Calculated properties

[r2SCAN] TiFe2Ga4 [I4/mmm]: magnetic moment = 0.87 μB per atom
[HSE06] Na2NiSiO4 [P2/m]: computed E_gap = 4.62 eV
[r2SCAN] Tb3Cr3Te4 [R-3m]: formation energy per atom = -0.78 eV per atom
[HSE06] CuCrO2 [R-3m]: formation energy per atom = -1.72 eV per atom; vs experiment: formation enthalpy = -670.8 kJ/mol (delafossite 3R, powder, 298 K, third-law analysis of literature emf data with measured heat capacity)
[r2SCAN+U+rVV10] LaVF7 [P21/c]: mean atomic volume = 13.0 Å³/atom
[r2SCAN+rVV10] Na6Cd2O2(O2)3 [P-6m2], (0001) surface (remark: may be polar): surface formation energy = 0.80 J m⁻²
[HSE06] rock-salt BaS [Fm-3m]: computed E_gap = 3.14 eV; vs experiment: band gap = 3.81 eV (NaCl type, single crystal, 2 K, indirect, X conduction band to Γ valence band)
[r2SCAN] V2Cr2GaAl [P3m1], (11-22) surface: surface formation energy = 2.25 J m⁻²